Calculated properties

Task: estimate the revTPSS result for Pd4Ge in P2/m.
Answer: mean density of states in a window of roughly ±0.4 eV centred on E_F 0.516 states/eV per atom

Q: What does HSE06 hybrid DFT give for Hg3BeTeS3 in R3m (-2.4% uniaxial strain along [1-100], other dimensions held)?
A: The calculated band-gap energy is 1.2 eV.

Q: What does r2SCAN meta-GGA give for Al9Y2Sr in R-3m (on the lattice of LaY2Al9)?
A: The bulk resistivity at room temperature is 29 uOhm cm.

Task: estimate the MS-PBEl result for ScYRb2S4 in P-3m1.
Answer: formation enthalpy -1.9 eV per atom

Task: estimate the r2SCAN meta-GGA result for LaSi2 in P6_3mc.
Answer: phonon-limited basal-plane resistivity at 300 K 25.46 uOhm cm, c-axis electron-phonon resistivity at 300 K 46.45 uOhm cm, electron-phonon mass enhancement parameter λ 0.510 and electron mean free path at 300 K 5.339 nm
Experiment gives LaSi2 (I41/amd) a resistivity of 274 μΩ cm (298 K). Experiment gives LaSi2 (tetragonal, I41/amd) a resistivity of 236 μΩ cm.

Q: What does MS1 give for AgCsF5 in C2/m (remark: doubtful: it includes the strain energy of another functional's geometry)?
A: The formation enthalpy is -1.6 eV per atom.

Q: What does DFT-LDA give for Pt6NbTi in P4/mmm?
A: The calculated band-gap energy is 0.0 eV.

Task: estimate the HSE06 hybrid DFT result for ordered BaTe0.6S0.2Se0.2 in Cm (+3.6% shear strain between [001] and [010]).
Answer: calculated smallest valence-to-conduction band gap at the same k-point 2.689 eV, energy relative to the unstrained structure 4.183 meV/atom and shear stress 0.933 GPa

Task: estimate the PBEsol+D3(BJ) result for Cu3AsSe4 in P-43m (at 0.5 GPa).
Answer: mean density of states in a window of roughly ±0.2 eV centred on E_F 0.358 states/eV per atom

Task: estimate the HSE06 hybrid DFT result for In2Cu3Ni in P-3m1 (remark: without LO-TO splitting).
Answer: top zone-centre optical mode 188 cm-1

Q: What does r2SCAN meta-GGA give for tetragonal SiS2 in I-42d?
A: The B_0 is 30 GPa.

Task: estimate the DFT (PBEsol) result for HfZrB4 in Immm.
Answer: mean density of states in a window of roughly ±0.2 eV centred on E_F 0.102 states/eV per atom, G_VRH 248.7 GPa, Young's modulus (Voigt–Reuss–Hill average) 563.8 GPa, intraband plasma frequency ω_p (isotropic average) 4.561 eV, direction-averaged resistivity scaling figure of merit (ρ_0λ) 22.58 10⁻¹⁶ Ω m² and isotropic Poisson ratio (VRH) 0.133
In the lab, HfZrB4 (alloy, P6/mmm) shows a Young's modulus of 528.2 GPa (98% dense, micro-indentation).